Computed values

[r²SCAN+rVV10 with independent particles and HSE06's gap, where absorption reaches 1 per μm] CaSnSiS₄ (Pnma, No. 62) (remark: by direct transitions alone, 0.30 eV above the indirect gap): photon energy at which absorption reaches 1 per μm = 2.81 eV
[DFT (PBEsol)] Li₉B₃Sb₂ (Immm, No. 71): volume = 15 Å³/atom
[DFT (r2SCAN)] Ta₃NbN₆ (Cmm2, No. 35): highest vibration at Γ, without the longitudinal shift = 779 cm⁻¹, lowest optical vibration = 136 cm⁻¹, root-mean-square frequency of the vibrations = 468 cm⁻¹
[r²SCAN, of the electrons alone, at long wavelengths] Cd₃UO₆ (P2₁/c, No. 14): refractive index = 2.217, birefringence = 0.060
[DFT (r2SCAN)] Cu₃PaS₄ (P4̄3m, No. 215): density = 4.87 g/cm³, energy above competing phases = 388 meV/atom, cohesive energy = 4.28 eV/atom
[DFT (PBEsol)] Os₂CuAu₂Al₃ (P4/mmm, No. 123): formation energy = -0.3 eV/atom
[hybrid DFT (HSE06)] LuBr₂F (Immm, No. 71): calculated band gap = 5.1 eV
[Boltzmann transport at a constant relaxation time (r²SCAN's bands fitted to HSE06's, with spin-orbit coupling)] Bi2S3 (R-3m), temperature: 300, bands: hse06, doping: 19: Seebeck coefficient with 10¹⁹ electrons per cm³ at 300 K from the bands alone = -174 μV/K, conductivity mass with 10¹⁹ electrons per cm³ at 300 K = 0.28 mₑ, complexity factor with 10¹⁹ electrons per cm³ at 300 K = 1.4, peak power factor with electrons at 300 K for 10 fs = 3.4 μW/(cm K²), peak power factor with electrons at 300 K for 10 fs along the best axis = 5.1 μW/(cm K²), ratio of the best axis's peak power factor with electrons at 300 K to the worst axis's at that doping = 808.9
[DFT (r2SCAN)] NaGaO₂ (sodium gallate) (R3̄m, No. 166): volume = 10 Å³/atom; vs experiment: NaGaO2 (Pna21): volume 13.12 Å³/atom (diffraction)
[r²SCAN+rVV10] RbHgCl (P4/nmm, No. 129): plasmonic quality −ε1/ε2 at 633 nm = 0.00, reflectance at 633 nm = 19 %
[DFT (r2SCAN)] beta-antimony(III,V) oxide: highest vibration at Γ, without the longitudinal shift = 801 cm⁻¹, strongest Raman line between 120 and 400 cm⁻¹ = 210 cm⁻¹, scattering efficiency of the strongest Raman line between 120 and 400 cm⁻¹ = 663.6 10⁻⁹ per cm and steradian, scattering efficiency of all the Raman lines between 120 and 400 cm⁻¹, longitudinal ones aside = 1174.4 10⁻⁹ per cm and steradian, share of the strongest Raman line between 120 and 400 cm⁻¹ in the spectrum's area = 45 %
[DFT (r2SCAN)] KTlO (Pnma, No. 62): formation energy = -1.1 eV/atom